Simulation summary

InGaTe2 in P3m1
functional: r²SCAN+D3(BJ)
wavenumber of the lowest-lying optical phonon at the Brillouin zone centre (negative if imaginary): 16.35 cm-1

KMg4Sb3 in R-3m, +2% biaxial strain parallel to (0001)
functional: mTASK
calculated Eg: 1.79 eV

InAl3PSb3 in Pmm2
functional: WC
calculated smallest valence-to-conduction band gap at the same k-point: 0.458 eV

Sc6NiRu2Ir3 in C2/m
functional: r²SCAN
a-axis length: 9.018 Å
unit-cell parameter b: 6.418 Å
c-axis lattice parameter: 7.133 Å
volumetric mass density: 9.398 g/cc
mean NN distance: 2.760 Å
conventional unit-cell parameter β: 108.6 °

In3Al2PSb4 in R3m, +1% biaxial strain parallel to (0001)
functional: GAM
volume: 33.3 Å³ per atom

Ga3PN2 in Cmc21
functional: HSE06
remark: without LO-TO splitting
ω_max(Γ): 629 cm-1

ZrTiSi in I4/mmm
functional: r²SCAN
remark: doubtful
intraband plasma frequency ωp (isotropic average): 3.971 eV
Drude plasma frequency for light polarized along c: 3.866 eV

LiSrAs in P63/mmc
functional: revTPSS
volume: 23.8 Å³ per atom
observed: LiSrAs (Pnma): volume 23.13 Å³/atom (295 K, diffraction)

Ti4CoNi7 in P2/m
functional: r²SCAN
volumetric mass density: 7.514 g/cc
mean NN distance: 2.471 Å
a-axis length: 4.703 Å
unit-cell parameter b: 4.682 Å
c-axis lattice parameter: 6.637 Å
conventional unit-cell parameter β: 90.41 °

IrPd3 in Pm-3m
functional: PBEsol
C44: 130.5 GPa
intraband plasma frequency ωp (isotropic average): 7.790 eV
(ρλ)_avg over directions: 4.495 10⁻¹⁶ Ω m²
Poisson's ratio (Voigt–Reuss–Hill average): 0.326
longitudinal sound speed in the polycrystalline material: 5.063 km s⁻¹
transverse sound velocity vt of the polycrystalline aggregate: 2.572 km s⁻¹

AlBN2 in R3m, under 6 GPa
functional: r²SCAN
remark: without LO-TO splitting
ω_max(Γ): 1045 cm-1

GaAl4NAs4 in Imm2, under 6 GPa
functional: r²SCAN
remark: without LO-TO splitting
ω_max(Γ): 733 cm-1